When rhombohedral Sc<sub>2</sub>Pd<sub>3</sub>In<sub>2</sub> (R-3m) is calculated with MACE-MPA-0 (machine-learned potential), the minimum optical phonon frequency ω<sub>min</sub> at the Γ point (imaginary modes negative) is 62.21 1/cm.

We ran GGA-PBEsol on Al4P2AsSb (P3m1) and found that its minimum optical phonon frequency ω<sub>min</sub> at the Γ point (imaginary modes negative) is 46.50 1/cm.

We ran GGA-PBEsol on monoclinic Mo<sub>3</sub>Ag (P2/m) and found that its formation enthalpy is 0.37 eV/atom.

We ran HSE on cubic MgNbCu<sub>4</sub> (F-43m) (remark: without LO-TO splitting) and found that its highest Γ-point phonon frequency is 322 1/cm.

When tetragonal SrCuAsF (P4/nmm) (+3.38% [100]/[001] shear strain) is calculated with PBEsol+D3(BJ), the average DOS within approximately ±0.2 eV of the Fermi level is 0.381 states/eV per atom.

We ran HISS on triclinic CsRbHOCl (P1) and found that its electron band mass is 0.45 m0.

When monoclinic TlCl<sub>2</sub>Br (Cm) (pressurized to 4.5 GPa) is calculated with HSE06+D3, the mean atomic volume is 25.0 Å^3/atom.

We ran HSE on cubic ZrRu<sub>3</sub>C (Pm-3m) and found that its computed VBM–CBM gap is 0.00 eV.

When hexagonal Y<sub>2</sub>Ni<sub>2</sub>Te (P-6m2) is calculated with LDA, the average DOS within approximately ±0.2 eV of the Fermi level is 1.175 states/eV per atom.

We ran HSE on InGa3Al4N8 (R3m) and found that its computed direct band gap is 2.503 eV.

We ran HISS on YRu2SiP (I4mm) and found that its average DOS within approximately ±0.2 eV of the Fermi level is 0.244 states/eV per atom, its modulus of rigidity (Hill average) is 124.2 GPa, its Hill-averaged Young's modulus is 305.4 GPa, its C11 is 372.2 GPa, its C12 is 128.0 GPa and its C13 is 102.9 GPa.

We ran PET-OMat-S (machine-learned potential) on rhombohedral ScLiSTe (R-3m) and found that its formation enthalpy is -1.36 eV/atom.

When cubic MnIrCoSi (F-43m) (pressurized to 12 GPa) is calculated with HISS, the computed VBM–CBM gap is 0.00 eV.

When tetragonal ZrNbGe<sub>2</sub>Sb<sub>2</sub> (P4mm) (under biaxial strain of -3% in the (001) plane) is calculated with r²SCAN+D3(BJ), the mean atomic volume is 18.9 Å^3/atom.

We ran LDA on tetragonal ordered HgS<sub>0.5</sub>Se<sub>0.5</sub> (I-42d) and found that its mean atomic volume is 26.3 Å^3/atom.

When orthorhombic Cs<sub>4</sub>Au<sub>2</sub>SbP (Amm2) is calculated with GGA-PBEsol, the polycrystalline longitudinal elastic wave velocity v<sub>l</sub> is 1.988 km s⁻¹, the transverse acoustic velocity v<sub>T</sub> in polycrystalline form is 0.938 km s⁻¹ and the Debye temperature from elastic constants is 94.34 K.

When Sr2RuGa (R3m) (at 4.5 GPa) is calculated with OFR2, the mean atomic volume is 28.0 Å^3/atom.

When monoclinic Sb<sub>4</sub>Te<sub>4</sub>I<sub>3</sub>Cl (Cm) is calculated with r²SCAN+rVV10+SOC (remark: doubtful: it includes the strain energy of another functional's geometry), the formation enthalpy is -0.41 eV/atom.

We ran PET-OMat-S (machine-learned potential) on hexagonal CoCu<sub>2</sub>Sn<sub>2</sub> (P-6m2) and found that its minimum optical phonon frequency ω<sub>min</sub> at the Γ point (imaginary modes negative) is 100.4 1/cm.

When CoPtFe (Imm2) is calculated with GGA-PBEsol (remark: without LO-TO splitting), the highest Γ-point phonon frequency is 244 1/cm.

We ran HSE06+BSE on SrGeSn2O6 (Imm2) and found that its binding energy E<sub>bind</sub> of the lowest momentum-direct exciton is 0.590 eV, its energy of the lowest optically active exciton is 2.842 eV and its n(589 nm) with excitonic effects is 2.263.

When full-Heusler TiRu<sub>2</sub>Al is calculated with GGA-PBEsol, the mean atomic volume is 13.7 Å^3/atom.

We ran GGA-PBEsol on rhombohedral BaCaBiSbO<sub>6</sub> (R3) and found that its formation enthalpy is -2.09 eV/atom.

When orthorhombic Ti<sub>2</sub>N (Pnnm) (at the lattice parameters of Zr<sub>2</sub>N) is calculated with r²SCAN, the average DOS within approximately ±0.2 eV of the Fermi level is 0.632 states/eV per atom.

We ran r²SCAN on tetragonal Ba<sub>2</sub>CuAl<sub>7</sub> (P-4m2) and found that its crystallographic density D<sub>x</sub> is 3.810 g cm⁻³, its mean nearest-neighbour distance is 2.833 Å, its lattice parameter along the a axis is 4.523 Å, its unit-cell parameter c is 11.23 Å and its ⟨d⟩ from the Cu site to its 4 NNs is 2.627 Å.

We ran HSE on tetragonal Na<sub>2</sub>CuNbS<sub>4</sub> (I-42m) (remark: without LO-TO splitting) and found that its highest Γ-point phonon frequency is 421 1/cm.

When Ba3CaFe2S9 (P3m1) is calculated with GGA-PBEsol (remark: not the ground state; without LO-TO splitting), the highest Γ-point phonon frequency is 398 1/cm.

When trigonal Ca<sub>2</sub>Ga<sub>2</sub>Se<sub>5</sub> (P-3m1) is calculated with optPBE-vdW, the mean atomic volume is 27.2 Å^3/atom.

We ran revTPSS on orthorhombic Zr<sub>2</sub>TaN<sub>3</sub> (Immm) and found that its computed VBM–CBM gap is 0.00 eV.

When monoclinic HfVI<sub>6</sub> (C2/m) (ε<sub>biax</sub> = +1.5% in the (0001) plane, all other strains zero) is calculated with HSEsol, the largest atomic spin magnetic moment is 2.701 Bohr magnetons.

We ran r²SCAN+rVV10 on GeI2 (P3m1) and found that its mean atomic volume is 35.5 Å^3/atom. Experimentally, GeI2 (P-6m2) has a volume of 32.94 Å³/atom (diffraction).

We ran LDA on rhombohedral ZrTi<sub>2</sub>NbN<sub>4</sub> (R3m) (at the lattice parameters of ZrTi<sub>2</sub>VN<sub>4</sub>) and found that its average DOS within approximately ±0.2 eV of the Fermi level is 0.372 states/eV per atom.